{"compound": "MnPtCo2", "space_group": "P4mm", "method": "optB88-vdW", "computed VBM–CBM gap [eV]": 0.00}
{"compound": "Pt4MgPb", "space_group": "P-6m2", "system": "at 10 GPa", "method": "PBEsol", "a-axis lattice constant [Å]": 4.458, "c [Å]": 5.518, "mass density [g/cm³]": 17.69, "avg. NN distance r_NN [Å]": 2.606, "mean first-shell distance at the Pt site [Å]": 2.853}
{"compound": "ScGaO3", "space_group": "No. 161", "system": "-1% uniaxial strain parallel to [0001]", "method": "GW (G₀W₀@PBE)", "computed lowest direct band-gap energy E_dir [eV]": 5.655}
{"compound": "ordered Mg0.5Cd0.25Zn0.25S", "space_group": "No. 121", "system": "-2.4% equibiaxial strain in (001)", "method": "PET-MAD-S 1.6 (machine-learned potential)", "atomic volume [Å³ per atom]": 22.1}
{"compound": "Cr3P", "space_group": "No. 121", "method": "PET-OMat-S (machine-learned potential)", "atomic volume [Å³ per atom]": 11.5}
{"compound": "InAl2Sb3", "space_group": "No. 156", "method": "GLLB-SC", "average electron effective mass [m₀]": 0.06}
{"compound": "ordered Na0.8Li0.2F", "space_group": "No. 166", "method": "SevenNet-l3i5 (machine-learned potential)", "heat of formation [eV atom⁻¹]": -2.78}
{"compound": "ordered Hg0.25Zn0.75O", "space_group": "No. 156", "method": "PBE", "computed VBM–CBM gap [eV]": 0.00}
{"compound": "Sr2ZrPbO6", "space_group": "No. 123", "method": "PBEsol", "mass density [g/cm³]": 6.489, "avg. NN distance r_NN [Å]": 2.246, "a-axis lattice constant [Å]": 4.185, "c [Å]": 8.322, "average of the 6 shortest interatomic distances from the Zr site [Å]": 2.075}
{"compound": "ordered W0.25Mo0.75Te2", "space_group": "No. 44", "system": "at p = 4.5 GPa", "method": "r2SCAN", "remark": "doubtful", "average electron effective mass [m₀]": 0.43}
{"compound": "Fe5Co6Pt", "space_group": "No. 47", "system": "+3.6% [100]/[001] shear strain", "method": "LDA", "density of states within about 0.4 eV of the Fermi energy [states/eV per atom]": 1.055, "spin polarization near the Fermi level [%]": -36.49, "highest spin magnetic moment among all atomic sites [μ_B]": 2.585, "E(ε) − E(0) [meV per atom]": 6.218, "shear stress [GPa]": 5.075}
{"compound": "MgCo6Ge3Si3", "space_group": "No. 187", "method": "PET-OMat-S (machine-learned potential)", "atomic volume [Å³ per atom]": 12.5}
{"compound": "Cd6S3Se2Te", "space_group": "No. 157", "method": "PBE", "computed lowest direct band-gap energy E_dir [eV]": 0.505}
{"compound": "GaN", "system": "+3.6% equibiaxial strain in (0001)", "method": "PBE", "remark": "without LO-TO splitting", "highest phonon wavenumber at q = 0 (without LO–TO splitting) [cm-1]": 630, "experimental value": "unstrained GaN (P63mc): highest zone-centre phonon = 692 cm⁻¹ (300 K, inelastic x-ray scattering)"}
{"compound": "BaCuF4", "space_group": "No. 36", "method": "PET-OMat-S (machine-learned potential)", "atomic volume [Å³ per atom]": 15.2, "experimental value": "volume = 14.46 Å³/atom (diffraction)"}
{"compound": "LaHg2", "space_group": "No. 191", "system": "biaxially strained by -3% in the (0001) plane, cell otherwise fixed", "method": "PET-OMat-S (machine-learned potential)", "softest optical mode frequency at q = 0 (negative if unstable) [cm-1]": 38.05}